Calculated properties

Fe3Ru4Si in I4/mmm
functional: PBEsol
V/N: 12.4 Å³ per atom

NTe in Cmcm, no. 63, started as P21/c
functional: r²SCAN+rVV10
remark: doubtful: two programs disagree under rev-vdW-DF2
mean nearest-neighbour (NN) spacing: 1.983 Å
unit-cell parameter c: 4.216 Å
shortest Te–X distance (X any atom): 1.983 Å

BiScBa₂O₆ in R3̄, no. 148, on the lattice of Pb2ScBiO6
functional: TASK
remark: doubtful
directionally averaged hole effective mass (harmonic mean): 1.316 m₀

SnInNi₂ in Ama2, no. 40, at 4 GPa
functional: PET-OMAD-S (machine-learned potential)
V/N: 15.4 Å³ per atom

NbAs2 in C2/m, started as C2/m
functional: PBEsol
V/N: 17.7 Å³ per atom
expt.: volume 18.01 Å³/atom (295 K, diffraction)

Al₂PAs in I4̄2d, no. 122
functional: SevenNet-0 (machine-learned potential)
V/N: 22.1 Å³ per atom

Pd₇Fe₂ in Fmmm, no. 69, spins ferromagnetic
functional: BEEF-vdW
electronic density of states near the Fermi level (within about 0.4 eV): 0.834 states/eV per atom
spin polarization near EF: -45.89 %
highest spin magnetic moment among all atomic sites: 3.161 μB

AlPt₄Nb₂Ti in R3̄m, no. 166
functional: HSE06
remark: doubtful: the cell is unstable against strain in DFT
second-order elastic constant C44: 28.67 GPa
VRH Poisson's ratio: 0.411
isotropic aggregate VP: 4.354 km/s
isotropic aggregate VS: 1.689 km/s
Debye temperature ΘD from the average sound velocity: 226.6 K

FeTa₆Sb₂ in P6̄2m, no. 189
functional: PBEsol
electronic density of states near the Fermi level (within about 0.2 eV): 0.599 states/eV per atom
shear modulus (VRH average): 72.95 GPa
E_Hill: 194.8 GPa
second-order elastic constant C11: 307.6 GPa
second-order elastic constant C12: 164.7 GPa
second-order elastic constant C13: 142.3 GPa

Mn₆Te₅S in R3, no. 146, +1.6% uniaxial strain along [11-20]
functional: PBEsol+DMFT
maximum long-time d-shell magnetic moment in the paramagnetic phase: 4.780 μB
largest equal-time local magnetic moment of any d shell: 4.803 μB

Al₃Co₄Si in R3, no. 146
functional: LDA
remark: doubtful: it includes the strain energy of another functional's geometry
E_form: -0.59 eV/atom

Ni3Sb2 in Ibam, +2% biaxial strain in the (001) plane, other dimensions held
functional: r²SCAN+SOC
calculated band gap: 0.00 eV

In3BN4 in P-6m2
functional: PBEsol
V/N: 13.3 Å³ per atom

Zr₂SrBaO₆ in Imm2, no. 44, +2% uniaxial strain along [100], other dimensions held
functional: rigid-ion Morse (force field)
strain energy: 5.189 meV/atom
applied uniaxial stress (σ > 0 for tension): 5.614 GPa

Cd₄SeSTe₂ in Aem2, no. 39
functional: optPBE-vdW
electron band mass: 0.05 m₀

LaZn2 in Imma, -1.5% biaxial strain in the (010) plane
functional: PBEsol
V/N: 20.6 Å³ per atom
expt.: unstrained LaZn2 (Imma): volume 23.00 Å³/atom (diffraction)

C3H20N4S10 in Fmm2
functional: LDA
remark: doubtful: it includes the strain energy of another functional's geometry
E_form: -0.37 eV/atom

Pt₃RuZr₂Si₄ in P4̄m2, no. 115, at 5 GPa
functional: r²SCAN
calculated band gap: 0.00 eV

NiPt₂Y in P4/mmm, no. 123
functional: BEEF-vdW
isotropic aggregate VP: 4.167 km/s
isotropic aggregate VS: 2.226 km/s
Debye temperature ΘD from the average sound velocity: 288.5 K

La3CuGeS7 in P63
functional: PBEsol
V/N: 22.0 Å³ per atom
expt.: volume 22.41 Å³/atom (296 K, diffraction)

Au₃CuRb₄O₈ in Cm, no. 8
functional: r²SCAN
remark: doubtful
directionally averaged hole effective mass (harmonic mean): 2.241 m₀

AuAgCu₈ in P2/m, no. 10
functional: HSE06
electronic density of states near the Fermi level (within about 0.2 eV): 0.223 states/eV per atom

YbScRh2Te2 in P-4m2, -1% biaxial strain in the (001) plane
functional: r²SCAN-L
V/N: 21.6 Å³ per atom

Sn3Bi2Se6 in P-31m
functional: r²SCAN
E_form: -0.35 eV/atom